Simulation summary

Within r2SCAN, ZnCr₂Se₂S₂ in F4̄3m is found to have a magnetic moment of 0.00 μB/atom.
Ba₂Cu₂FeF₁₂ in P1̄ was studied in r²SCAN+U, where its magnetic moment equals 0.00 μB/atom.
Within r2SCAN, Ba₃Cu₂O₅ in Immm is found to have a magnetic moment of 0.00 μB/atom.
europium(II) chloride fluoride in P4/nmm was studied in r2SCAN, where its magnetic moment equals 2.33 μB/atom.
LaMoO4 in P4/nbm was studied in r²SCAN+U, where its magnetic moment equals 0.00 μB/atom.
Within r²SCAN+rVV10, nickel hexathiohypodiphosphate in C2/m is found to have a magnetic moment of 0.00 μB/atom.
LiYbW₂O₈ in P2/c was studied in r2SCAN, where its magnetic moment equals 0.00 μB/atom.
Within r²SCAN+U, Ba₃Fe₂O₆ in I4/mmm is found to have a magnetic moment of 0.00 μB/atom.
Gd₂V₂O₇ in P1̄ was studied in r²SCAN+U, where its magnetic moment equals 0.82 μB/atom.
Within r²SCAN+U, alpha-dinickel diphosphate is found to have a magnetic moment of 0.09 μB/atom.
Zn4MnO5 in P3m1 was studied in r²SCAN+U, where its magnetic moment equals 0.00 μB/atom.
Ni₃(PO₄)₂·8H₂O in C2/m was studied in r²SCAN+U+rVV10, where its magnetic moment equals 0.00 μB/atom.
Gd2Si2O7 in P21/c was studied in r2SCAN, where its magnetic moment equals 0.00 μB/atom.
Rb2NaCrF6 in Fm-3m was studied in r²SCAN+U, where its magnetic moment equals 0.30 μB/atom.
MgZnMnO₄ in Imma was studied in r²SCAN+U, where its magnetic moment equals 0.00 μB/atom.
Within r²SCAN+U, AgMo₃O₆(PO₄)₂ in P2₁/m is found to have a magnetic moment of 0.05 μB/atom.
La₃IrO₇ in Cmcm was studied in r2SCAN, where its magnetic moment equals 0.00 μB/atom.
NaPdZr2F11 in C2/m was studied in r2SCAN, where its magnetic moment equals 0.00 μB/atom.
Within r2SCAN, calcium iron arsenide in I4/mmm is found to have a magnetic moment of 0.00 μB/atom.
Within r²SCAN+U, BiCrSnO₆ in P4₂nm is found to have a magnetic moment of 0.00 μB/atom.
Within r²SCAN+U, Ruddlesden-Popper Sr₃Fe₂O₇ is found to have a magnetic moment of 0.67 μB/atom.
BaMn(CO₃)F₂ in P6₃/m was studied in r²SCAN+U, where its magnetic moment equals 0.00 μB/atom.
Within r2SCAN, Sr₂GdSbO₆ in P2₁/c is found to have a magnetic moment of 0.00 μB/atom.
Within r2SCAN, Ba₆Co₂ON₆ in R3̄ is found to have a magnetic moment of 0.40 μB/atom.
Within r2SCAN, KYb(BH₄)₄ in C2/c is found to have a magnetic moment of 0.00 μB/atom.
Within r²SCAN+U+rVV10, Sr₂FeO₃Br in P4/nmm is found to have a magnetic moment of 0.00 μB/atom.
Within r²SCAN+U, Co₃Cr₄(PO₄)₆ in P1̄ is found to have a magnetic moment of 0.00 μB/atom.
Experimentally, NaCrSe2 (R-3m) has a saturation moment per atom of 0.75 μB (single crystal, in a saturating field, 2 K, SQUID magnetometry). NaCrSe₂ in R3̄m was studied in r2SCAN, where its magnetic moment equals 0.75 μB/atom.
NaCa₃RuO₆ in R3̄c was studied in r2SCAN, where its magnetic moment equals 0.00 μB/atom.
Within r²SCAN+U, Nb₃V(PO₄)₆ in P1 is found to have a magnetic moment of 0.06 μB/atom.
CaCuO₂ in Cmcm was studied in r2SCAN, where its magnetic moment equals 0.00 μB/atom.
Within r²SCAN+U+rVV10, Cs₆Fe₂O₅ in C2/m is found to have a magnetic moment of 0.00 μB/atom.